At the PBE level, SnSe2 in I-42d, tetragonal shows a crystallographic density Dx of 4.429 g/cm^3, an average nearest-neighbor distance of 2.577 angstrom, an a of 6.295 angstrom, a length of lattice vector c of 10.47 angstrom and a ⟨dNN⟩ (Sn site, 4-fold coordination) of 2.577 angstrom. When SnSe2 (trigonal, P-3m1) is measured, the density is 6.01 g/cm³.
According to PBE, rock-salt ZrN (under uniaxial strain of -0.8% in the [001] direction) has a crystallographic density Dx of 7.247 g/cm^3, an average nearest-neighbor distance of 2.279 angstrom, a d_min(N–first shell) of 2.279 angstrom, a maximum distance from N to its first-shell neighbors of 2.300 angstrom and a mean transverse strain ε_trans of 0.142 %. In experiments on unstrained ZrN (cubic, Fm-3m), the density is 7.3 g/cm³ (293 K).
At the PBE+D3(BJ) level, SnMgO2I2 in Pmm2, orthorhombic shows a crystallographic density Dx of 5.352 g/cm^3, an average nearest-neighbor distance of 2.348 angstrom, an a of 3.708 angstrom, a b-axis lattice constant of 3.982 angstrom, a length of lattice vector c of 9.009 angstrom and a ⟨dNN⟩ (Sn site, 4-fold coordination) of 2.125 angstrom.
According to PBE, CuAlO2 in I-42d has a crystallographic density Dx of 4.461 g/cm^3, an average nearest-neighbor distance of 1.879 angstrom, an a of 4.612 angstrom, a length of lattice vector c of 8.577 angstrom and a ⟨dNN⟩ (O site, 4-fold coordination) of 1.967 angstrom. In experiments on CuAlO2 (rhombohedral, R-3m), the density is 5.104 g/cm³ (X-ray).
According to r²SCAN, C40 Al2W has a crystallographic density Dx of 8.665 g/cm^3, an average nearest-neighbor distance of 2.645 angstrom, an a of 4.834 angstrom, a length of lattice vector c of 6.756 angstrom and a ⟨dNN⟩ (Al site, 10-fold coordination) of 2.735 angstrom. Experimentally, Al2W (P6222) has a = 4.742, c = 6.606 Å (X-ray diffraction).
At the PBE+D3(BJ) level, WSTe in R3m, rhombohedral shows a crystallographic density Dx of 9.345 g/cm^3, an average nearest-neighbor distance of 2.523 angstrom, an a of 3.324 angstrom, a length of lattice vector c of 19.13 angstrom and a ⟨dNN⟩ (W site, 3-fold coordination) of 2.424 angstrom.
At the PBE level, TmSb in F-43m shows a crystallographic density Dx of 5.574 g/cm^3, an average nearest-neighbor distance of 3.041 angstrom, an a of 7.023 angstrom and a minimum pair distance r_min around Tm sites of 3.041 angstrom.
At the PBEsol level, AlKNa2F6 in Fm-3m, cubic shows a crystallographic density Dx of 2.486 g/cm^3, an average nearest-neighbor distance of 2.113 angstrom, an a of 8.453 angstrom and a ⟨dNN⟩ (Al site, 6-fold coordination) of 1.816 angstrom.
At the PBE level, CsPbSnF5 in Fmmm shows a crystallographic density Dx of 5.206 g/cm^3, an average nearest-neighbor distance of 2.366 angstrom, an a of 10.08 angstrom, a b-axis lattice constant of 10.19 angstrom, a length of lattice vector c of 13.76 angstrom and an average distance from the F site to the atoms in its nearest-neighbour shell of 2.415 angstrom.
At the PBEsol level, MoNiCa2O6 in Fm-3m, cubic shows a crystallographic density Dx of 4.821 g/cm^3, an average nearest-neighbor distance of 2.066 angstrom, an a of 7.696 angstrom and a ⟨dNN⟩ (Ca site, 12-fold coordination) of 2.721 angstrom.
At the PBE level, AgLiCl3 in R3c, rhombohedral shows a crystallographic density Dx of 3.380 g/cm^3, an average nearest-neighbor distance of 2.569 angstrom, an a of 6.483 angstrom, a length of lattice vector c of 17.91 angstrom and an average distance from the Cl site to the atoms in its nearest-neighbour shell of 2.565 angstrom.
At the PBEsol level, InScO3 in R3c, rhombohedral shows a crystallographic density Dx of 5.657 g/cm^3, an average nearest-neighbor distance of 2.074 angstrom, an a of 5.410 angstrom, a length of lattice vector c of 14.44 angstrom and a ⟨dNN⟩ (In site, 6-fold coordination) of 2.199 angstrom.
According to PBEsol, Ga3Te4 in Fd-3m, cubic has a crystallographic density Dx of 6.065 g/cm^3, an average nearest-neighbor distance of 2.708 angstrom, an a of 11.64 angstrom and an average distance from the Ga site to the atoms in its nearest-neighbour shell of 2.788 angstrom.
At the r²SCAN level, MnSiO3 in R-3, rhombohedral shows a crystallographic density Dx of 4.599 g/cm^3, an average nearest-neighbor distance of 1.831 angstrom, an a of 4.781 angstrom, a length of lattice vector c of 14.34 angstrom and a ⟨dNN⟩ (Si site, 6-fold coordination) of 1.797 angstrom. In the lab, MnSiO3 (rhodonite, P-1) shows a density of 3.67 g/cm³ (single crystal, natural crystals, may contain Ca).
At the r²SCAN level, VMnNaF6 in P42nm, tetragonal shows a crystallographic density Dx of 3.535 g/cm^3, an average nearest-neighbor distance of 1.992 angstrom, an a of 4.848 angstrom, a length of lattice vector c of 9.708 angstrom and a ⟨dNN⟩ (Na site, 6-fold coordination) of 2.234 angstrom.
According to PBE, KRu2S6 in Fd-3m has a crystallographic density Dx of 3.466 g/cm^3, an average nearest-neighbor distance of 2.455 angstrom, an a of 11.84 angstrom and a ⟨dNN⟩ (Ru site, 6-fold coordination) of 2.337 angstrom.